First-principles data

NaY3SiS7 (P63, No. 173) by DD-r2SCANH -> computed widest gap near the Fermi level 3.497 eV, computed gap between filled and empty levels 3.497 eV
Ca4N2Se (Cmcm, No. 63), Cl dopant on a Se site, 1 of 4 replaced by HSE06 hybrid DFT -> computed widest gap near the Fermi level 0.886 eV, computed gap between filled and empty levels 0.067 eV, net spin moment of the cell 0.998 μB, largest spin moment on one atom 0.069 μB
ordered In0.25Ga0.75P0.25Sb0.75 (Amm2, No. 38), Bi dopant on a Sb site (next to 3 Ga and 1 In), 1 of 12 replaced by GW (G₀W₀@HSE06) -> computed widest gap near the Fermi level 0.502 eV, computed gap between filled and empty levels 0.502 eV
Rb2Ag4S3 (C2/m) by r2SCAN meta-GGA -> computed widest gap near the Fermi level 0.436 eV, computed gap between filled and empty levels 0.436 eV
ordered Rb0.5Li0.5Cl (P4/nmm, No. 129) by DD-RSH-CAM -> computed widest gap near the Fermi level 8.540 eV, computed gap between filled and empty levels 8.540 eV
rutile SnO2 (P42/mnm), Pt substituting for Sn, 1 in 8 by DD-RSH-CAM -> computed widest gap near the Fermi level 4.029 eV, computed gap between filled and empty levels 4.029 eV; vs observed: undoped SnO2 (tetragonal, P42/mnm): band gap = 3.6 eV
Pb7Se4Te3 (Immm, No. 71) by HSE12s -> computed widest gap near the Fermi level 0.811 eV, computed gap between filled and empty levels 0.811 eV
K2P2O5F2 (C2/c, No. 15) by HSE06 hybrid DFT -> computed widest gap near the Fermi level 6.947 eV, computed gap between filled and empty levels 6.947 eV
BeCdSe2 (Pmn21, No. 31) by DD-r2SCANH -> computed widest gap near the Fermi level 2.837 eV, computed gap between filled and empty levels 2.837 eV
Ba2In2O5 (C2/c), Zn substituting for In, 1 in 8 by WC -> computed widest gap near the Fermi level 0.646 eV, computed gap between filled and empty levels 0.185 eV; vs observed: Ba2In2O5 (Ima2): optical gap = 2.94 eV (at an unstated temperature, by diffuse reflectance spectroscopy, on a polycrystal)
Li2CdGeO4 (Pmn21), Hg substituting for Cd, 1 in 4 by LAK -> computed widest gap near the Fermi level 2.636 eV, computed gap between filled and empty levels 2.636 eV
ZrS3 (P21/m), Cd substituting for Zr, 1 in 8 by DD-r2SCANH -> computed widest gap near the Fermi level 1.331 eV; vs observed: undoped ZrS3 (monoclinic, P21/m): optical gap = 2.17 eV (single crystal, optical transmission)